Cd3Be3S5Te (P3m1) by r2SCAN -> mean atomic volume 21 Å³ per atom
BiLaMg2O6 (R-3, rhombohedral) by HISS -> mean atomic volume 13 Å³ per atom
Al3CuNiPt (P3m1, trigonal), uniaxially strained by +2.4% along [1-100] by SOGGA11 -> mean atomic volume 14 Å³ per atom
NSc2 (P-3m1, trigonal) by SevenNet-l3i5 (machine-learned potential) -> mean atomic volume 16 Å³ per atom
distrontium cuprate (Immm, orthorhombic) by SevenNet-0 (machine-learned potential) -> mean atomic volume 15 Å³ per atom [expt.: volume = 14.54 Å³/atom (diffraction)]
N5NbTa2V2 (P3m1, trigonal) by r2SCAN -> mean atomic volume 10 Å³ per atom
GeMoS6Zr (P3m1, trigonal) by r2SCAN+rVV10 -> mean atomic volume 20 Å³ per atom
Pb3MgSe2Te2 (R3m), -1% biaxial strain in the (10-10) plane by r2SCAN -> mean atomic volume 30 Å³ per atom